* Th$_2$S$_3$ (No. 62): r²SCAN (remark: the magnetic order is undecided) maximum local magnetic moment 0.06 μB, magnetization 0.03 T, unsigned degree of spin polarisation at E$_F$ 22 %
* Lu$_6$Th$_2$V$_5$Re$_3$B$_{32}$ (No. 6): r²SCAN maximum local magnetic moment 0.86 μB, magnetization 0.00 T, unsigned degree of spin polarisation at E$_F$ 15 %
* W6Fe6C (Fd-3m): r²SCAN maximum local magnetic moment 2.59 μB, magnetization 0.98 T, unsigned degree of spin polarisation at E$_F$ 17 %, E(lowest non-FM order) − E(FM) 104 meV per magnetic atom
* Ba$_3$LaTi$_4$O$_{12}$ (No. 194): r²SCAN (remark: the magnetic order is undecided) maximum local magnetic moment 0.23 μB, magnetization 0.04 T, unsigned degree of spin polarisation at E$_F$ 62 %, E(lowest non-FM order) − E(FM) 0.0 meV per magnetic atom
* ZnFeO$_2$ (No. 43): r2SCAN+U maximum local magnetic moment 3.29 μB, magnetization 0.00 T, E(lowest non-FM order) − E(FM) -69 meV per magnetic atom
* Ti2AsS (P-6m2): r²SCAN maximum local magnetic moment 0.26 μB, magnetization 0.15 T, unsigned degree of spin polarisation at E$_F$ 76 %, E(lowest non-FM order) − E(FM) 10 meV per magnetic atom
* PbMnSBr2 (Pnma): r2SCAN+U+rVV10 maximum local magnetic moment 4.42 μB, magnetization 0.00 T, E(lowest non-FM order) − E(FM) -30 meV per magnetic atom
* CoNiSi (No. 12): r²SCAN maximum local magnetic moment 0.87 μB, magnetization 0.00 T, unsigned degree of spin polarisation at E$_F$ 0.00 %, E(lowest non-FM order) − E(FM) -35 meV per magnetic atom
* Ta$_2$O$_3$N (No. 224): PBEsol maximum local magnetic moment 0.23 μB, magnetization 0.17 T, unsigned degree of spin polarisation at E$_F$ 74 %, E(lowest non-FM order) − E(FM) 11 meV per magnetic atom
* MnCoB$_2$ (No. 26): r²SCAN maximum local magnetic moment 2.19 μB, magnetization 0.84 T, unsigned degree of spin polarisation at E$_F$ 49 %, E(lowest non-FM order) − E(FM) 48 meV per magnetic atom; vs lab value: Co0.5Mn0.5B (alloy, Pnma): saturation moment per atom = 0.4245 μB (VSM)
* Fe$_2$Al$_2$SiB$_6$ (No. 65): PBEsol (remark: the magnetic order is undecided) maximum local magnetic moment 1.00 μB, magnetization 0.00 T, unsigned degree of spin polarisation at E$_F$ 0.00 %, E(lowest non-FM order) − E(FM) -1 meV per magnetic atom
* TiCo$_6$Ga$_5$ (No. 65): r²SCAN maximum local magnetic moment 0.88 μB, magnetization 0.00 T, unsigned degree of spin polarisation at E$_F$ 0.00 %, E(lowest non-FM order) − E(FM) -35 meV per magnetic atom
* Gd$_2$MgBe$_2$Si$_2$O$_{10}$ (No. 14): r²SCAN (remark: the magnetic order is undecided) maximum local magnetic moment 6.88 μB, magnetization 0.00 T, E(lowest non-FM order) − E(FM) 0.0 meV per magnetic atom
* Ti$_2$O$_3$ (No. 29): r2SCAN+U (remark: the magnetic order is undecided) maximum local magnetic moment 0.69 μB, magnetization 0.00 T, E(lowest non-FM order) − E(FM) -5.1 meV per magnetic atom
* Mn3Fe2Ge3 (P63/mcm): r²SCAN maximum local magnetic moment 3.47 μB, magnetization 1.55 T, unsigned degree of spin polarisation at E$_F$ 32 %, E(lowest non-FM order) − E(FM) 33 meV per magnetic atom
* ScCoAlB6 (Pmma): r²SCAN maximum local magnetic moment 0.89 μB, magnetization 0.00 T, unsigned degree of spin polarisation at E$_F$ 0.00 %, E(lowest non-FM order) − E(FM) -15 meV per magnetic atom
* CaMnSiS$_4$ (No. 23): r²SCAN maximum local magnetic moment 4.20 μB, magnetization 0.00 T, E(lowest non-FM order) − E(FM) -22 meV per magnetic atom
* Ge$_2$V$_2$O$_7$ (No. 15): r2SCAN+U maximum local magnetic moment 1.45 μB, magnetization 0.00 T, E(lowest non-FM order) − E(FM) -3 meV per magnetic atom
* NiTiO$_3$ (No. 161): r2SCAN+U maximum local magnetic moment 1.67 μB, magnetization 0.00 T, E(lowest non-FM order) − E(FM) -7 meV per magnetic atom; vs lab value: NiTiO3 (R-3): ordered moment = 2.25 μB (for Ni), saturation moment per atom = 0.446 μB (in a saturating field, 1.5 K, pulsed-field magnetisation)
* CdSnIrO$_6$ (No. 149): r²SCAN (remark: the magnetic order is undecided) maximum local magnetic moment 1.05 μB, magnetization 0.00 T
* V$_3$Co$_2$PN (No. 227): r²SCAN maximum local magnetic moment 1.21 μB, magnetization 0.63 T, unsigned degree of spin polarisation at E$_F$ 82 %, E(lowest non-FM order) − E(FM) 48 meV per magnetic atom
* Ni7Fe2S8 (R-3m): r²SCAN maximum local magnetic moment 2.79 μB, magnetization 0.00 T, unsigned degree of spin polarisation at E$_F$ 83 %
* Cu2MgMn3O8 (R-3m): r2SCAN+U maximum local magnetic moment 3.00 μB, magnetization 0.74 T, unsigned degree of spin polarisation at E$_F$ 100 %, E(lowest non-FM order) − E(FM) 29.3 meV per magnetic atom; vs lab value: CuMg0.5Mn1.5O4 (alloy, spinel, Fd-3m): saturation moment per atom = 0.489 μB (4.2 K, treated at 900 C in O2, cooled very slowly)
* Fe$_2$Ni$_3$Cu (No. 65): r²SCAN maximum local magnetic moment 3.05 μB, magnetization 1.41 T, unsigned degree of spin polarisation at E$_F$ 73 %, E(lowest non-FM order) − E(FM) 22 meV per magnetic atom
* Sr3Cr2O5 (Immm): r²SCAN maximum local magnetic moment 2.71 μB, magnetization 0.00 T, E(lowest non-FM order) − E(FM) -295 meV per magnetic atom
* Cu$_2$OF$_2$ (No. 70): HSE06 (remark: the magnetic order is undecided) maximum local magnetic moment 0.76 μB, magnetization 0.00 T
* CoZn3 (P-6m2): r²SCAN (remark: the magnetic order is undecided) maximum local magnetic moment 1.61 μB, magnetization 0.00 T, unsigned degree of spin polarisation at E$_F$ 0.00 %, E(lowest non-FM order) − E(FM) -1 meV per magnetic atom
* Re$_7$Mn$_2$Cu (No. 187): r²SCAN maximum local magnetic moment 3.70 μB, magnetization 0.00 T, unsigned degree of spin polarisation at E$_F$ 0.00 %, E(lowest non-FM order) − E(FM) -131 meV per magnetic atom
* Fe$_3$Pt$_7$ (No. 12): r²SCAN maximum local magnetic moment 3.44 μB, magnetization 0.98 T, unsigned degree of spin polarisation at E$_F$ 27 %, E(lowest non-FM order) − E(FM) 55 meV per magnetic atom
* ZnCoO$_2$ (No. 26): r2SCAN+U maximum local magnetic moment 2.47 μB, magnetization 0.00 T, E(lowest non-FM order) − E(FM) -29.4 meV per magnetic atom
* YMnNbO$_6$ (No. 8): r²SCAN maximum local magnetic moment 2.39 μB, magnetization 0.00 T, E(lowest non-FM order) − E(FM) -2 meV per magnetic atom
* LiNbO3-type FeInO3 (R3c): r2SCAN+U maximum local magnetic moment 3.93 μB, magnetization 0.00 T, E(lowest non-FM order) − E(FM) -162 meV per magnetic atom